Calculated properties

DFT-r2SCAN predicts that Ti2CO in I4_1/amd has a volume of 10.0 Å³/atom.
MACE-MPA-0 (machine-learned potential) gives SrMoO4 in I4_1/amd a volume of 17.6 Å³/atom. Measurements on SrMoO4 (I41/a) find a volume of 14.59 Å³/atom (diffraction).
PET-OMAD-S (machine-learned potential) predicts that TaW4Mo in P-3m1 has a volume of 15.9 Å³/atom.
vdW-DF2 predicts that La4PtCu3 in Pmm2 has a volume of 27.8 Å³/atom.
PET-MAD-S 1.6 (machine-learned potential) gives Hf5Rh4Cu in P4/mmm a volume of 17.2 Å³/atom.
DFT-HSE06 gives CdZn3S4 in R3m a volume of 21.3 Å³/atom.
DFT-r2SCAN gives Co2N in Pnnm a volume of 8.9 Å³/atom. When it is measured, the volume is 9.52 Å³/atom (diffraction).
HSEsol predicts that SrPdAuAsBi in P4/nmm has a volume of 23.2 Å³/atom.
DFT-PBEsol predicts that FePt2 in P-62m has a volume of 14.1 Å³/atom.
r2SCAN+rVV10 predicts that WSe3 in Cmcm has a volume of 24.5 Å³/atom.
SevenNet-l3i5 (machine-learned potential) gives LaPTe in Pnma a volume of 27.9 Å³/atom.
PET-OMat-S (machine-learned potential) gives In2Ga3PSb4 in R3m a volume of 30.7 Å³/atom.
DFT-r2SCAN predicts that Cu3Nb2O8 in P-1 (remark: not the ground state) has a volume of 11.5 Å³/atom.
DFT-r2SCAN gives TiAu4 in I4/m a volume of 17.0 Å³/atom.
PET-OMat-S (machine-learned potential) gives Co2IrCu3Al3 in Fmm2 a volume of 12.5 Å³/atom.
DFT-r2SCAN predicts that ordered Cs0.5Rb1.5CdSnTe4 in P222 has a volume of 38.2 Å³/atom.
rigid-ion Morse (force field) predicts that ordered Ge0.5Sn0.25Si0.25O2 in Imm2 has a volume of 9.8 Å³/atom.
DFT-r2SCAN predicts that ordered Cd0.25Zn0.125Hg0.625S0.25Te0.75 in Cm has a volume of 31.9 Å³/atom.
MACE-MPA-0 (machine-learned potential) predicts that Nb3WMo2 in Cmmm has a volume of 16.9 Å³/atom.
DFT-PBEsol predicts that Hf2ZnSi in P2_1/m has a volume of 17.3 Å³/atom.
PET-OMat-S (machine-learned potential) predicts that Ir4Pt5 in I4/mmm has a volume of 15.1 Å³/atom.
optPBE-vdW gives CsKNiCl5 in Imm2 a volume of 30.4 Å³/atom.
DFT-PBEsol gives MgPd2 in Pnma a volume of 15.1 Å³/atom.
PET-OMat-S (machine-learned potential) gives CoMoP2 in P6_3/mmc a volume of 13.2 Å³/atom.